DFT results

Within rev-vdW-DF2, AuSi6F5 (Cmcm) is found to have a R(589 nm) of 23.16 %, a n at 589 nm of 2.136, an imaginary refractive index (589 nm) of 1.134, a n at 193 nm of 1.605 and an imaginary refractive index (193 nm) of 1.704.
Ag3GeS4 (Pmn21) was studied in r2SCAN meta-GGA, where its R(589 nm) equals 12.99 %, its n at 589 nm equals 2.109, its imaginary refractive index (589 nm) equals 0.169, its n at 193 nm equals 2.265 and its imaginary refractive index (193 nm) equals 1.358.
Within GGA-PBEsol, SnZnAg2STe3 (Cm) ((001) plane strained biaxially by -1%) is found to have a R(589 nm) of 29.76 %, a n at 589 nm of 3.178, an imaginary refractive index (589 nm) of 0.802, a n at 193 nm of 1.453 and an imaginary refractive index (193 nm) of 2.080.
Within GGA-PBEsol, Ba2YZrO6 (C2/m) (+2.25% biaxial strain in the (010) plane) is found to have a R(589 nm) of 7.773 %, a n at 589 nm of 1.771, an imaginary refractive index (589 nm) of 0.056, a n at 193 nm of 2.499 and an imaginary refractive index (193 nm) of 1.164.
PtMo3B4 (Pmmm) (uniaxial strain ε = +0.5% along [100]) was studied in GGA-PBEsol, where its R(589 nm) equals 58.89 %, its n at 589 nm equals 3.113, its imaginary refractive index (589 nm) equals 3.657, its n at 193 nm equals 1.985 and its imaginary refractive index (193 nm) equals 2.175.
Within OFR2, B2 TaRu (Pm-3m) is found to have a R(589 nm) of 47.24 %, a n at 589 nm of 4.178, an imaginary refractive index (589 nm) of 2.206, a n at 193 nm of 1.383 and an imaginary refractive index (193 nm) of 3.231.
Within rev-vdW-DF2, PdO2F5 (P1) (external pressure of 0.5 GPa) is found to have a R(589 nm) of 30.58 %, a n at 193 nm of 0.195 and an imaginary refractive index (193 nm) of 0.793.
Zr2GePTe2 (P-4m2) was studied in r2SCAN+D3(BJ), where its R(589 nm) equals 41.50 %, its n at 589 nm equals 3.941, its imaginary refractive index (589 nm) equals 1.592, its n at 193 nm equals 1.550 and its imaginary refractive index (193 nm) equals 2.332.
Within r2SCAN meta-GGA, CoNi7 (Fm-3m) (-1.5% biaxial strain in the (001) plane) is found to have a R(589 nm) of 67.72 %, a n at 589 nm of 2.527, an imaginary refractive index (589 nm) of 4.345, a n at 193 nm of 1.621 and an imaginary refractive index (193 nm) of 2.111.
Within GGA-PBEsol, Cd5S2SeTe2 (I4mm) is found to have a R(589 nm) of 30.27 %, a n at 589 nm of 3.345, an imaginary refractive index (589 nm) of 0.558, a n at 193 nm of 1.600 and an imaginary refractive index (193 nm) of 2.074.
TaSn2VTe7Se (Pm) was studied in rev-vdW-DF2, where its R(589 nm) equals 46.89 %, its n at 589 nm equals 2.769, its imaginary refractive index (589 nm) equals 2.579, its n at 193 nm equals 1.115 and its imaginary refractive index (193 nm) equals 1.973.
Within GGA-PBEsol, CuPd (R-3m) (external pressure of 9 GPa) is found to have a R(589 nm) of 67.04 %, a n at 589 nm of 2.119, an imaginary refractive index (589 nm) of 3.998, a n at 193 nm of 1.189 and an imaginary refractive index (193 nm) of 1.673.
SrZn2Te3 (P-3m1) was studied in r2SCAN meta-GGA, where its R(589 nm) equals 36.80 %, its n at 589 nm equals 3.911, its imaginary refractive index (589 nm) equals 0.796, its n at 193 nm equals 1.052 and its imaginary refractive index (193 nm) equals 2.066.
In experiments on unstrained ZrSi2 (Cmcm), the refractive index is 3.544. Within GGA-PBEsol, zirconium disilicide (Cmcm) (uniaxial strain ε = +1.5% along [100]) is found to have a R(589 nm) of 54.15 %, a n at 589 nm of 4.420, an imaginary refractive index (589 nm) of 3.030, a n at 193 nm of 1.495 and an imaginary refractive index (193 nm) of 3.036.
ZrFeGa5 (P4/mmm) was studied in revTPSS, where its R(589 nm) equals 48.81 %, its n at 589 nm equals 4.082, its imaginary refractive index (589 nm) equals 2.464, its n at 193 nm equals 1.260 and its imaginary refractive index (193 nm) equals 2.909.
Co3RuNb2Si4 (P-4m2) (external pressure of 15 GPa) was studied in r2SCAN meta-GGA, where its R(589 nm) equals 51.46 %, its n at 589 nm equals 4.296, its imaginary refractive index (589 nm) equals 2.712, its n at 193 nm equals 1.770 and its imaginary refractive index (193 nm) equals 2.260.
In the lab, MgSe (phase not stated) shows a refractive index of 2.44 (at 589 nm). zinc-blende magnesium selenide (F-43m) was studied in HSE06+BSE, where its R(589 nm) equals 17.63 % and its n at 589 nm equals 2.448.
Cd3SbBr3 (Pm-3m) ((111) plane strained biaxially by -3.6%) was studied in GGA-PBEsol, where its R(589 nm) equals 28.78 %, its n at 589 nm equals 2.886, its imaginary refractive index (589 nm) equals 1.053, its n at 193 nm equals 1.426 and its imaginary refractive index (193 nm) equals 1.352.
Within r2SCAN meta-GGA, BiAuCa (P63mc) ((0001) plane strained biaxially by -1.5%) is found to have a R(589 nm) of 50.55 %, a n at 589 nm of 4.296, an imaginary refractive index (589 nm) of 2.590, a n at 193 nm of 1.383 and an imaginary refractive index (193 nm) of 1.950.
Zn5Au (Amm2) was studied in r2SCAN meta-GGA, where its R(589 nm) equals 69.36 %, its n at 589 nm equals 3.543, its imaginary refractive index (589 nm) equals 5.061 and its imaginary refractive index (193 nm) equals 1.754.
Hg3RhHf2 (P4mm) was studied in GGA-PBEsol, where its R(589 nm) equals 51.10 %, its imaginary refractive index (589 nm) equals 2.915 and its n at 193 nm equals 1.060.
Within r2SCAN meta-GGA, NbInP2O8 (C2/m) (external pressure of 6 GPa) (remark: doubtful: the result may have an error that comes from the set-up or the analysis) is found to have a R(589 nm) of 5.103 %, a n at 589 nm of 1.564 and an imaginary refractive index (589 nm) of 0.135.
Within r2SCAN meta-GGA, SnY4GeSe2 (P2/m) (in the unit cell of Sc4SnGeSe2) is found to have a R(589 nm) of 41.00 %, a n at 589 nm of 2.741, an imaginary refractive index (589 nm) of 2.142, a n at 193 nm of 2.039 and an imaginary refractive index (193 nm) of 1.622.
Cu2Ge2SSe3 (I4/mmm) (external pressure of 4 GPa) was studied in GGA-PBEsol, where its R(589 nm) equals 57.91 %, its n at 589 nm equals 3.172, its imaginary refractive index (589 nm) equals 3.569, its n at 193 nm equals 1.275 and its imaginary refractive index (193 nm) equals 1.928.
Ga3NbTa4 (I4/mmm) was studied in LAK, where its R(589 nm) equals 54.69 %, its n at 589 nm equals 3.253, its n at 193 nm equals 1.914 and its imaginary refractive index (193 nm) equals 2.397.
Within GGA-PBEsol, AuGeSb (F-43m) (uniaxial strain ε = +3% along [110]) is found to have a R(589 nm) of 67.50 %, a n at 589 nm of 2.842, an imaginary refractive index (589 nm) of 4.497, a n at 193 nm of 0.782 and an imaginary refractive index (193 nm) of 2.258.
As measured, LaAlO3 (R-3c) has a refractive index of 2 (at 1240 nm, spectroscopic ellipsometry). Within HSE06+BSE, rhombohedral lanthanum aluminum oxide (R-3c) is found to have a R(589 nm) of 13.39 % and a n at 589 nm of 2.155.
PtCoO3 (Cmmm) was studied in r2SCAN meta-GGA, where its R(589 nm) equals 38.08 %, its n at 589 nm equals 3.484, its imaginary refractive index (589 nm) equals 1.549, its n at 193 nm equals 1.825 and its imaginary refractive index (193 nm) equals 1.548.
When VSi2 (P6222) is measured, the refractive index is 3.849. Within LAK, vanadium disilicide (Pnma) is found to have a R(589 nm) of 42.81 %, a n at 589 nm of 4.067, an imaginary refractive index (589 nm) of 1.665, a n at 193 nm of 2.498 and an imaginary refractive index (193 nm) of 3.748.
Within r2SCAN meta-GGA, V3B2 (P4/mbm) ((001) plane strained biaxially by +1.6%) (remark: doubtful: two programs disagree under PBEsol) is found to have a R(589 nm) of 53.78 %, an imaginary refractive index (589 nm) of 3.159 and an imaginary refractive index (193 nm) of 2.572.
HNiTe2 (Pmn21) was studied in rev-vdW-DF2, where its R(589 nm) equals 48.76 %, its n at 589 nm equals 2.042, its n at 193 nm equals 1.714 and its imaginary refractive index (193 nm) equals 1.690.
Co4IrPtNi2Al8 (Fmm2) (on the lattice of Ru4IrPtNi2Al8) was studied in GGA-PBEsol, where its R(589 nm) equals 45.69 %, its n at 589 nm equals 2.495, its imaginary refractive index (589 nm) equals 2.482, its n at 193 nm equals 1.892 and its imaginary refractive index (193 nm) equals 2.361.